Computed values

GGA-PBE predicts that the (11-20) surface plane of CuInTe2 (P3m1) (slab thickness = 8.8 Å) has a ⟨d_NN⟩ of 2.623 Å, a film thickness (nucleus to nucleus) of 7.053 Å and a minimum interatomic distance of 2.529 Å.
Experiment gives bulk CaZn2Sb2 (P-3m1) a band gap of 0.26 eV (polycrystal, thermal gap from the Seebeck maximum). GGA-PBE predicts that the (10-11) surface plane of CaZn2Sb2 (P-3m1) (slab thickness = 13.8 Å) has a theoretical E_g of 0.34 eV.
GGA-PBEsol gives Ag2Ga2Se3S (C2) a mixing energy relative to AgGaS2 and AgGaSe2 in the I-42d structure of 2.443 meV per atom.
PBE0@PBE predicts that the (11-20) surface of BaHfS3 (P3m1) (4.4 Å film) has a theoretical minimum direct band gap of 4.728 eV.
r²SCAN gives a neutral strontium vacancy defect (Vac_Sr) in B1 SrTe (32-atom supercell) a mean outward relaxation of the nearest neighbours around the defect of 0.045 Å and a maximum atomic displacement in the host lattice of 0.045 Å.
In the lab, undoped SrTiO3 (perovskite, Pm-3m) shows a band gap of 3.3 eV. GGA-PBE predicts that iron replacing titanium (Fe_Ti) in SrTiO3 (R3m) (1 out of 7) has a theoretical max. energy gap near E_F of 0.984 eV and a theoretical ε(lowest unoccupied) − ε(highest occupied) of 0.000 eV.
GGA-PBEsol gives the (11-20) surface plane of LaYS3 (P3m1) (slab thickness = 9.0 Å) a specific surface energy of 0.67 J/m2.
GGA-PBE gives a two-dimensional (2D) nanosheet of Bi4Sb4Se3STe8 (remark: doubtful: it includes the strain energy of another functional's geometry) a mixing enthalpy ΔH_mix with respect to BiSbSeTe2 and BiSbSTe2 in the same 2D structure of -0.263 meV per atom.
Experimentally, bulk BiOI (P4/nmm) has a band gap of 1.89 eV. r2SCAN+D3(BJ) gives a two-dimensional (2D) nanosheet of matlockite-type BiOI (N = 2 layers) a theoretical E_g of 1.92 eV.
GGA-PBEsol gives phosphorus replacing carbon (P_C) in TiTaCN (R3m) (1 out of 7) a substitution energy E_sub of 2.10 eV.
In the lab, Al (Fm-3m) shows a vacancy formation energy of 15.2 kcal/mol. CHGNet 0.3.0 (machine-learned potential) predicts that a neutral aluminum vacancy (Vac_Al) in hcp Al (72-atom cell, μ_i = μ_i(pure element)) has an E_f of 0.18 eV.
GGA-PBE predicts that a sheet of HfVS4 has an a of 5.992 Å, a lattice parameter b of 6.953 Å, a ⟨d_NN⟩ of 2.416 Å, a z_max − z_min of the atomic positions of 2.936 Å and an avg. distance from Hf to its 6 NNs of 2.532 Å.